DFT results

ScCoC (space group P4<sub>2</sub>/mmc, tetragonal); DFT-r2SCAN; density 4.93 g/cm³; cohesive energy 5.84 eV/atom; states at Fermi level 0.38 per eV per atom
Hf2Mo3Zn (space group P4/mmm); DFT-r2SCAN; net magnetic moment 0.00 μB/atom
RaAc<sub>2</sub>Te<sub>3</sub>S<sub>3</sub> (space group P2<sub>1</sub>/m, monoclinic); r2SCAN+rVV10; net magnetic moment 0.00 μB/atom
Tl<sub>2</sub>ZnGeSe<sub>4</sub> (space group I-42m, tetragonal); r2SCAN+rVV10; density 6.94 g/cm³; energy above competing phases -5 meV/atom; cohesive energy 3.19 eV/atom
Au<sub>2</sub>GeS<sub>3</sub> (space group Cmc2<sub>1</sub>, orthorhombic); DFT-r2SCAN (remark: without LO-TO splitting); highest zone-center phonon frequency 410 cm-1
Tl<sub>2</sub>TeBr<sub>6</sub> (space group P4/mnc, tetragonal); derived from perturbation theory for the dielectric response (r2SCAN); largest principal refractive index 2.27; mean Born charge of Tl 1.94 e
CaPd<sub>2</sub>As<sub>2</sub> (space group I4/mmm, tetragonal); r2SCAN+rVV10; field gradient Vzz at As 11.85 10²¹ V/m²; asymmetry η of the gradient at As 0.00; quadrupole resonance frequency of ⁷⁵As 44.5 MHz; quadrupole coupling of ⁷⁵As 89.1 MHz
rock-salt ZrN (space group Fm-3m); PBEsol, Reuss's bound at 300 K; Reuss bulk modulus at 300 K by PBEsol 260.1 GPa; vs experimental value: bulk modulus = 248 GPa
LaBC<sub>5</sub> (space group Amm2, orthorhombic); DFT-r2SCAN; density 4.52 g/cm³; energy above competing phases 26 meV/atom; cohesive energy 7.12 eV/atom; states at Fermi level 0.11 per eV per atom
SrLaCu<sub>2</sub>Sb<sub>2</sub> (space group P-3m1, trigonal); DFT-PBEsol; logarithmic mean energy of the phonons that couple 10.7 meV; product of λ and the phonons' mean square energy 40 meV²
RbSbO<sub>2</sub> (space group C2/c, monoclinic); DFT-r2SCAN; volume 21.1 Å³/atom
Sr<sub>4</sub>Re<sub>7</sub>O<sub>28</sub>Br (space group P-4, tetragonal), non-spin-polarized; DFT-r2SCAN; density 4.18 g/cm³; cohesive energy 5.70 eV/atom
Cd<sub>2</sub>SbP<sub>2</sub>I (space group C2/c, monoclinic); r2SCAN, of the electrons alone; birefringence 0.049; refractive index 3.074
CuTaCl<sub>6</sub> (space group R-3, rhombohedral); DFT-r2SCAN; formation energy -1.31 eV/atom
GeCl<sub>2</sub> (space group Pbcn, orthorhombic); DFT-HSE06; computed band gap 3.54 eV
NbS2Br2 (space group C2/m); r2SCAN+rVV10; computed excess of a free layer's least direct gap over its band gap 0.02 eV; depth of a free layer's highest filled level below the vacuum's 5.89 eV; step in the vacuum level across a free layer 0.00 eV; computed excess of a free layer's band gap over the crystal's 0.26 eV; net moment of a free layer 0 μB per nm²